With GW (G0W0 from HSE06), we obtain for ordered Sc0.5Ga0.5N (space group R-3m, No. 166) (+0.8% [11-20] uniaxial strain) a theoretical band gap of 2.83 eV.
Calculations on ScHfN2 (space group P4/mmm, No. 123) with vdW-DF-cx yield a theoretical band gap of 0.00 eV.
With optB86b-vdW, we obtain for tetradymite-type Bi2Te2Se (space group R-3m, No. 166) (+1.5% [1-100] uniaxial strain) (remark: doubtful: the gap is so narrow that the bands may be crossed or inverted) a theoretical band gap of 0.05 eV. Experimentally, unstrained Bi2Te2Se (kawazulite, rhombohedral tetradymite-type, R-3m) has a band gap of 0.3 eV (single crystal, 295 K, infrared reflectance with Kramers-Kronig analysis).
Calculations on Cd3PBrI2 (space group Pm, No. 6) (-1.5% [010] uniaxial strain) with HSE06 yield a theoretical band gap of 2.05 eV.